Computed values

ordered Ge1.5Si0.5C (P63/mmc, #194) by SevenNet-l3i5 (machine-learned potential) (remark: without LO-TO splitting) → highest-frequency Γ mode without LO–TO splitting 307 1/cm
BaSrZr2O6 (P4/mmm) by SevenNet-l3i5 (machine-learned potential) → cell volume per atom 15.1 Å3/atom
Fe2CuNi (P3m1, #156) by PBE → free-carrier plasma energy in the c direction 4.787 eV, ⟨ρλ⟩ (orientational average) 8.566 10⁻¹⁶ Ω m², basal-plane ρλ 7.147 10⁻¹⁶ Ω m², c-axis resistivity–mean free path product 14.21 10⁻¹⁶ Ω m²
TlInS2 (I4/mcm, #140), constrained to the TlInSe2 lattice by PBEsol → lowest Γ-point phonon frequency excluding acoustic modes (imaginary reported as negative) -25.71 1/cm
ScGe2SbTe5 (P3m1, #156), biaxial ε∥ = +0.75%, (0001) plane by r2SCAN → average electron effective mass 0.23 mₑ
Si2CO6 (C2, #5) by r2SCAN → calculated bandgap energy 7.13 eV
TmCo2Ga3 (Cmcm, #63) by PBE → cell volume per atom 15.6 Å3/atom
Hf2MoN3 (P-3m1, #164) by PBEsol → D(E) averaged from about 0.2 eV below to about 0.2 eV above EF 0.457 states/eV per atom
AgCuNiSn (F-43m, #216) by r2SCAN → D(E) averaged from about 0.2 eV below to about 0.2 eV above EF 0.374 states/eV per atom, Fermi-surface average of vF 8.914 10⁵ m/s
Sr3Hf2ZrO9 (P4/mmm, #123), biaxial ε∥ = -1.5%, (001) plane by PBEsol → directionally averaged hole effective mass (harmonic mean) 1.235 mₑ, E_strain 8.744 meV per atom, avg. in-plane stress (+ = tension) -6.676 GPa
NiGe (F-43m, #216) by LDA → cell volume per atom 17.2 Å3/atom [lab value: NiGe (Pnma): volume = 13.40 Å³/atom (diffraction)]
YInGa2N4 (Pmmm, #47) by vdW-DF → calculated bandgap energy 0.00 eV
Hf2Ag (I4/mmm) by PBE → D(E) averaged from about 0.2 eV below to about 0.2 eV above EF 0.418 states/eV per atom, Fermi-surface average of vF 4.512 10⁵ m/s
TaNbS8 (P422) by PET-MAD-S 1.6 (machine-learned potential) → C44 44.84 GPa
Ga3AlN2P2 (Cm) by PET-MAD-S 1.6 (machine-learned potential) → heat of formation -0.41 eV atom⁻¹
Mn2PCl (P3m1, #156), alternating spin-up and spin-down (0001) planes by RPBE+U → magnetic moment per atom 0.22 μB per atom